Simulation summary

PBEsol run on RuCo4Ir3 (Cm) finished: density = 15.71 g/cm³, mean distance to the nearest neighbour = 2.529 Å, lattice constant a = 16.86 Å, lattice constant b = 2.613 Å, lattice constant c = 4.392 Å, β of the conventional cell = 93.60 °
HSE06 run on BaPtO3 (Cmcm) finished: density = 9.324 g/cm³, mean distance to the nearest neighbour = 2.160 Å, lattice constant a = 3.242 Å, lattice constant b = 10.87 Å, lattice constant c = 7.693 Å, mean distance from the Ba site to its 8 nearest neighbours = 2.686 Å
r²SCAN run on NiTiO3 (R3) finished: density = 5.084 g/cm³, mean distance to the nearest neighbour = 1.911 Å, lattice constant a = 5.037 Å, lattice constant c = 27.57 Å; vs experimental value: NiTiO3 (hexagonal, R-3): density = 5 g/cm³ (298 K)
r²SCAN run on ordered SnS0.4Se0.2Te0.4 (C2/m) finished: density = 5.877 g/cm³, mean distance to the nearest neighbour = 2.953 Å, lattice constant a = 14.26 Å, lattice constant b = 4.294 Å, lattice constant c = 10.49 Å, β of the conventional cell = 119.2 °
PBEsol run on PtFe3 (P4/mmm) finished: density = 12.03 g/cm³, mean distance to the nearest neighbour = 2.494 Å, lattice constant a = 2.878 Å, lattice constant c = 6.042 Å, shortest distance from Pt to another atom = 2.625 Å
r²SCAN run on Cr (Fm-3m) finished: density = 7.492 g/cm³, mean distance to the nearest neighbour = 2.535 Å, lattice constant a = 3.586 Å, shortest distance from Cr to another atom = 2.535 Å; vs experimental value: a = 3.68 Å (diffraction); Cr (bcc, Im-3m): density = 7.19 g/cm³ (293 K)
r²SCAN run on In3AlScYTe6 (P1) finished: density = 5.467 g/cm³, mean distance to the nearest neighbour = 2.896 Å, lattice constant a = 7.779 Å, lattice constant b = 9.956 Å, lattice constant c = 10.37 Å
PBEsol run on NaYIn2Cl6 (R3) finished: density = 3.227 g/cm³, mean distance to the nearest neighbour = 2.728 Å, lattice constant a = 7.415 Å, lattice constant c = 17.97 Å, mean distance from the Cl site to its 4 nearest neighbours = 2.923 Å
PBEsol run on MnK2F5 (P4/mmm) (remark: not the ground state) finished: density = 2.786 g/cm³, mean distance to the nearest neighbour = 2.144 Å, lattice constant a = 5.797 Å, lattice constant c = 4.046 Å, mean distance from the K site to its 10 nearest neighbours = 2.888 Å; vs experimental value: MnK2F5 (phase not stated): density = 2.985 g/cm³ (298 K)
r²SCAN run on AlIn2N2As (P3m1) finished: density = 5.775 g/cm³, mean distance to the nearest neighbour = 2.115 Å, lattice constant a = 3.222 Å, lattice constant c = 23.00 Å, mean distance from the N site to its 4 nearest neighbours = 2.038 Å
PBEsol run on SnCoFe (P3m1) finished: density = 9.581 g/cm³, mean distance to the nearest neighbour = 2.543 Å, lattice constant a = 4.216 Å, lattice constant c = 5.258 Å, mean distance from the Sn site to its 14 nearest neighbours = 2.786 Å
r²SCAN run on Hg3Pt3Sc2Zr (Amm2) finished: density = 13.11 g/cm³, mean distance to the nearest neighbour = 2.800 Å, lattice constant a = 3.456 Å, lattice constant b = 13.10 Å, lattice constant c = 7.656 Å, mean distance from the Hg site to its 4 nearest neighbours = 2.753 Å
r²SCAN run on RhSbS (Pmn21) finished: density = 7.381 g/cm³, mean distance to the nearest neighbour = 2.458 Å, lattice constant a = 3.816 Å, lattice constant b = 4.981 Å, lattice constant c = 6.077 Å, mean distance from the Sb site to its 4 nearest neighbours = 2.553 Å; vs experimental value: RhSbS (pyrite-type derivative): density = 7.79 g/cm³ (298 K, ordered, X-ray density)
r²SCAN run on VCaSe3 (Pnma) finished: density = 4.943 g/cm³, mean distance to the nearest neighbour = 2.606 Å, lattice constant a = 7.034 Å, lattice constant b = 9.598 Å, lattice constant c = 6.528 Å, mean distance from the Se site to its 2 nearest neighbours = 2.542 Å
r²SCAN run on ordered Zn0.5Cd0.5GeAs2 (P1) finished: density = 5.414 g/cm³, mean distance to the nearest neighbour = 2.464 Å, lattice constant a = 6.980 Å, lattice constant b = 6.985 Å, lattice constant c = 13.01 Å, mean distance from the Zn site to its 4 nearest neighbours = 2.474 Å
r²SCAN run on ordered YTa0.5Nb0.5O4 (P2) finished: density = 6.542 g/cm³, mean distance to the nearest neighbour = 1.974 Å, lattice constant a = 5.115 Å, lattice constant b = 5.447 Å, lattice constant c = 5.311 Å, β of the conventional cell = 96.14 °
r²SCAN run on LiFeSe2 (R-3m) finished: density = 4.912 g/cm³, mean distance to the nearest neighbour = 2.620 Å, lattice constant a = 3.663 Å, lattice constant c = 19.27 Å, mean distance from the Fe site to its 6 nearest neighbours = 2.584 Å
PBEsol run on Fe2TiSi (Fm-3m) finished: density = 7.002 g/cm³, mean distance to the nearest neighbour = 2.436 Å, lattice constant a = 5.625 Å, mean distance from the Ti site to its 8 nearest neighbours = 2.436 Å; vs experimental value: Fe2TiSi (Fm-3m): a = 5.72 Å (film, X-ray diffraction)
r²SCAN run on MgY2HfO6 (R-3) finished: density = 6.381 g/cm³, mean distance to the nearest neighbour = 2.100 Å, lattice constant a = 5.594 Å, lattice constant c = 13.73 Å, mean distance from the Y site to its 3 nearest neighbours = 2.214 Å
r²SCAN run on Al4CuLaGe2 (R-3m) finished: density = 4.777 g/cm³, mean distance to the nearest neighbour = 2.571 Å, lattice constant a = 4.165 Å, lattice constant c = 31.62 Å, mean distance from the La site to its 6 nearest neighbours = 3.082 Å
r²SCAN run on PdAu (Imma) finished: density = 15.52 g/cm³, mean distance to the nearest neighbour = 2.841 Å, lattice constant a = 5.695 Å, lattice constant b = 8.024 Å, lattice constant c = 5.683 Å
r²SCAN run on ZnAl5Sr4 (Amm2) finished: density = 3.101 g/cm³, mean distance to the nearest neighbour = 2.950 Å, lattice constant a = 4.552 Å, lattice constant c = 28.46 Å
PBEsol run on Ni3CoFe4 (Fmm2) (remark: not the ground state) finished: density = 9.070 g/cm³, mean distance to the nearest neighbour = 2.450 Å, lattice constant a = 4.907 Å, lattice constant b = 8.031 Å, lattice constant c = 8.519 Å, mean distance from the Fe site to its 12 nearest neighbours = 2.457 Å
PBEsol run on ordered Tl2Cd0.5Hg0.5Te2 (P2/m) finished: density = 8.118 g/cm³, mean distance to the nearest neighbour = 2.900 Å, lattice constant a = 7.167 Å, lattice constant b = 4.705 Å, lattice constant c = 9.957 Å, β of the conventional cell = 91.62 °
PBEsol run on Ti3Fe2Co (Cm) finished: density = 6.764 g/cm³, mean distance to the nearest neighbour = 2.484 Å, lattice constant a = 9.456 Å, lattice constant b = 2.989 Å, lattice constant c = 5.753 Å, β of the conventional cell = 108.4 °
r²SCAN run on Al3ReTi2Sc2 (I-4m2) finished: density = 5.538 g/cm³, mean distance to the nearest neighbour = 2.776 Å, lattice constant a = 4.577 Å, lattice constant c = 12.96 Å, mean distance from the Re site to its 8 nearest neighbours = 2.779 Å
PBEsol run on Pd6Cd2B (Fm-3m) finished: density = 10.97 g/cm³, mean distance to the nearest neighbour = 2.245 Å, lattice constant a = 8.089 Å, mean distance from the Cd site to its 12 nearest neighbours = 2.860 Å
r²SCAN run on ordered Mg0.8Hg0.2O (C2/m) finished: density = 6.032 g/cm³, mean distance to the nearest neighbour = 2.087 Å, lattice constant a = 10.23 Å, lattice constant b = 3.055 Å, lattice constant c = 7.665 Å, β of the conventional cell = 119.8 °
r²SCAN run on SbAlPAs (I41md) finished: density = 5.198 g/cm³, mean distance to the nearest neighbour = 2.619 Å, lattice constant a = 5.473 Å, lattice constant c = 10.86 Å, mean distance from the Sb site to its 6 nearest neighbours = 2.773 Å
PBEsol run on GaAu2Mg2 (Immm) finished: density = 9.154 g/cm³, mean distance to the nearest neighbour = 2.674 Å, lattice constant a = 4.264 Å, lattice constant b = 5.550 Å, lattice constant c = 7.853 Å, mean distance from the Au site to its 10 nearest neighbours = 2.806 Å
r²SCAN run on V3SrO8 (P21/m) finished: density = 3.962 g/cm³, mean distance to the nearest neighbour = 1.751 Å, lattice constant a = 7.379 Å, lattice constant b = 5.532 Å, lattice constant c = 8.028 Å, β of the conventional cell = 109.5 °
r²SCAN run on Pb2ZnS2Se (Cmc21) finished: density = 5.961 g/cm³, mean distance to the nearest neighbour = 2.472 Å, lattice constant a = 12.03 Å, lattice constant b = 9.226 Å, lattice constant c = 6.255 Å, mean distance from the Pb site to its 4 nearest neighbours = 2.925 Å